First-principles data

Task: estimate the DFT-r2SCAN result for B4P2AsSb [Cm].
Answer: compression modulus 140 GPa

Q: What does PET-OMat-S (machine-learned potential) give for TiWCN [R3m]?
A: The compression modulus is 294 GPa.

Q: What does DFT-PBE give for stannic oxide (SnO2) [Fd-3m]?
A: The compression modulus is 76 GPa.
In the lab, SnO2 (P42/mnm) shows a bulk modulus of 205 GPa.

Q: What does DFT-r2SCAN give for antiperovskite ZnCo3C (remark: doubtful)?
A: The compression modulus is 176 GPa.

Task: estimate the PET-OMat-S (machine-learned potential) result for VGaC2 [P6_3mc].
Answer: compression modulus 154 GPa

Task: estimate the MACE-MPA-0 (machine-learned potential) result for AlGaO3 [R32] (on the lattice of InAlO3).
Answer: compression modulus 106 GPa

Q: What does PET-OMat-S (machine-learned potential) give for Fe3PdN [Pm-3m]?
A: The compression modulus is 167 GPa.

Q: What does PET-OMat-S (machine-learned potential) give for SnCu4N4 [P-43m]?
A: The compression modulus is 142 GPa.

Task: estimate the DFT (LDA) result for Bi2Na [Fd-3m].
Answer: compression modulus 38 GPa

Task: estimate the SevenNet-l3i5 (machine-learned potential) result for VTiHfN3 [P-3m1] (P-3m1 order with 33% unlike pairs).
Answer: compression modulus 270 GPa

Task: estimate the DFT-PBEsol result for rock salt niobium monocarbide [Fm-3m].
Answer: compression modulus 322 GPa
Experiment gives it a bulk modulus of 300 GPa (room-temperature experiment of Brown et al. 1966).

Q: What does rev-vdW-DF2 give for boron nitride (BN) [P-6m2]?
A: The compression modulus is 140 GPa.
In experiments on BN (zincblende, F-43m), the bulk modulus is 387 GPa (X-ray diffraction under pressure).

Q: What does DFT-PBEsol give for Ba8As4OH2 [I4/mmm]?
A: The compression modulus is 40 GPa.

Q: What does PBE+D3(BJ) give for Ga2TeSe [R3m]?
A: The compression modulus is 29 GPa.

Task: estimate the EAM (force field) result for MoW2Zr [P2/m].
Answer: compression modulus 231 GPa

Q: What does DFT-PBEsol give for Zn4RbAs3 [P4/mmm]?
A: The compression modulus is 38 GPa.

Task: estimate the PET-MAD-S 1.6 (machine-learned potential) result for Pb5C4Ge [R3m].
Answer: compression modulus 68 GPa

Q: What does PET-OMat-S (machine-learned potential) give for CdHgSeTe [P4/mmm]?
A: The compression modulus is 52 GPa.

Q: What does PET-OMat-S (machine-learned potential) give for GaMo4Te8 [F-43m]?
A: The compression modulus is 61 GPa.

Q: What does PET-OMat-S (machine-learned potential) give for Ni2IrTiSi8 [Cmmm]?
A: The compression modulus is 139 GPa.

Task: estimate the MACE-MPA-0 (machine-learned potential) result for NiCo2RuSi8 [P4/mmm].
Answer: compression modulus 177 GPa

Q: What does PBE+SOC give for CsF [P63/mmc]?
A: The compression modulus is 19 GPa.
Experimentally, CsF (NaCl structure, Fm-3m) has a bulk modulus of 23.5 GPa (298 K, adiabatic).

Q: What does DFT-PBEsol give for SnPt [Pm-3m]?
A: The compression modulus is 143 GPa.

Task: estimate the DFT-PBEsol result for PtRb2H4 [I4/mmm] (on the lattice of K2PtH4).
Answer: compression modulus 28 GPa